At the GLLB-SC level, PbZrO2Br2 (P4mm) shows a CBM effective mass of 1.47 mₑ.
According to GGA-PBE, Ga3AlAs4 (P-4m2) (+1% biaxial strain in the (001) plane) has a strain-induced change in total energy of 1.543 meV atom⁻¹ and an average in-plane normal stress (+ tensile, − compressive) of 1.030 GPa.
According to EAM (force field), NiAl2 (P-3m1) (remark: doubtful: it relaxed to a cell whose proportions differ from the given one's by over 8%) has a V/N of 14.8 Å^3/atom.
When PdTe (P63/mmc) is measured, the volume is 21.17 Å³/atom (diffraction). According to GGA-PBEsol, PdTe (palladium monotelluride) (P42/m, no. 84) has a V/N of 23.6 Å^3/atom.